Q: What does PBE+D3(BJ) give for AlB3P4 (Pmm2)?
A: The atomic volume is 16.9 Å^3/atom.

Task: estimate the WC result for tetragonal Ge1 Se4 Sn1 (I-4, no. 82) ((001) biaxial strain, ε = +1.5%) (remark: doubtful: it relaxed to a cell whose proportions differ from the given one's by over 8%).
Answer: reciprocal of the direction-averaged inverse hole effective mass 0.346 mₑ, strain-induced change in total energy 0.229 meV/atom and mean in-plane stress (negative in compression) 0.091 GPa

Task: estimate the HSE03 result for orthorhombic O4 Ta1 Ti1 (Cmmm, no. 65).
Answer: net magnetic moment μ 0.14 μB/atom

Q: What does PW91 give for tetragonal titania (P41212, no. 92) (at 4.5 gigapascals) (remark: doubtful: it includes the strain energy of another functional's geometry)?
A: The enthalpy difference with respect to the Fd-3m structure is -165.1 meV/atom.

Q: What does TPSS give for a 2D slab of tin(IV) sulfide (+4% equibiaxial in-plane strain)?
A: The conduction-band effective mass is 0.42 mₑ.

Q: What does DFT-PBE give for wurtzite zinc(II) selenide (+1.6% [0001] uniaxial strain)?
A: The strain averaged over the two transverse directions is -0.347 %.

Task: estimate the Stillinger-Weber (force field) result for trigonal Hg1 S2 Te1 Zn2 (P3m1, no. 156).
Answer: bulk elastic modulus 93 GPa

Q: What does DFT-PBEsol give for hexagonal tungsten diarsenide (P6222, no. 180) (remark: without LO-TO splitting)?
A: The highest-frequency Γ mode without LO–TO splitting is 237 cm^-1.

Q: What does DFT-PBEsol give for hexagonal Cd1 Hf5 (P-62m, no. 189)?
A: The formation energy per atom is 0.02 eV atom⁻¹.

Task: estimate the DFT-r2SCAN result for tetragonal Co1 Ga5 In5 La2 (I-4m2, no. 119).
Answer: density of states N(E) averaged over approximately EF ± 0.4 eV 0.300 states/eV per atom

In the lab, unstrained Ni0.75Pd0.25 (alloy, Fm-3m) shows a saturation moment per atom of 0.59 μB.
Q: What does revPBE give for tetragonal Ni3 Pd1 (P4/mmm, no. 123) (uniaxial ε_[110] = -3.6%, ε⊥ = 0)?
A: The net magnetic moment μ is 0.57 μB/atom.

Q: What does DFT (LDA) give for B2 WMo (Pm-3m)?
A: The density of states N(E) averaged over approximately EF ± 0.2 eV is 0.530 states/eV per atom, the VRH shear modulus G is 143.6 GPa, the Hill-averaged Young's modulus is 373.7 GPa, the energy relative to the Cmme phase is -15.50 meV/atom, the VRH Poisson's ratio is 0.301 and the polycrystalline longitudinal elastic wave velocity vl is 5.755 km/s.

Task: estimate the DFT-PBEsol result for orthorhombic Hf1 O6 Sr2 Ti1 (Pmm2, no. 25) (remark: doubtful).
Answer: reciprocal of the direction-averaged inverse hole effective mass 1.442 mₑ

Task: estimate the DFT-PBE result for monoclinic B2 Na4 O5 (C2/c, no. 15) (+2% (100) biaxial strain, out-of-plane dimension fixed).
Answer: strain-induced change in total energy 2.579 meV/atom and mean in-plane stress (negative in compression) 1.998 GPa

Task: estimate the DFT-r2SCAN result for rhombohedral C1 Hf1 N1 V1 (R3m, no. 160).
Answer: atomic volume 10.4 Å^3/atom

Task: estimate the DFT-PBE result for TaMo3C4 (Pm-3m).
Answer: lowest zone-center optical phonon frequency (negative if imaginary) -78.46 cm^-1

In the lab, Mo0.5W0.5Se2 (monolayer, P63/mmc) shows an optical gap of 1.65 eV (monolayer, 12 K, photoluminescence).
Task: estimate the GW (G0W0@PBE) result for hexagonal Mo1 Se4 W1 (P-6m2, no. 187) (+2.25% (0001) biaxial strain, out-of-plane dimension fixed).
Answer: computed band-gap energy 1.16 eV

Task: estimate the DFT-PBE result for hexagonal molybdenum phosphide (+0.8% [11-20] uniaxial strain).
Answer: density of states N(E) averaged over approximately EF ± 0.2 eV 0.412 states/eV per atom, average electron speed at the Fermi level 5.949 10⁵ m/s, strain-induced change in total energy 0.756 meV/atom and applied uniaxial stress (σ > 0 for tension) 2.134 GPa

Task: estimate the PET-OMat-S (machine-learned potential) result for AuIn3 (Pm-3n).
Answer: formation energy per atom -0.04 eV atom⁻¹

Task: estimate the DFT-PBE result for CuAu-ordered InGaSb2.
Answer: atomic volume 33.2 Å^3/atom

Task: estimate the r²SCAN+D3(BJ) result for monoclinic B1 Rb1 Se3 (P21/c, no. 14).
Answer: reciprocal of the direction-averaged inverse hole effective mass 1.199 mₑ

Q: What does DFT-PBE give for monoclinic Ge1 Nb2 Si7 W2 (Pm, no. 6)?
A: The atomic volume is 14.5 Å^3/atom.

Task: estimate the DFT-PBE result for rhombohedral Bi1 Pb1 Sb1 Sn1 (R3m, no. 160).
Answer: density of states N(E) averaged over approximately EF ± 0.2 eV 0.534 states/eV per atom and average electron speed at the Fermi level 6.479 10⁵ m/s

Task: estimate the DFT-PBEsol result for KRbY2Cd2As4 (Cm) (+3% biaxial strain in the (001) plane).
Answer: reciprocal of the direction-averaged inverse hole effective mass 0.326 mₑ, strain-induced change in total energy 10.54 meV/atom and mean in-plane stress (negative in compression) 2.079 GPa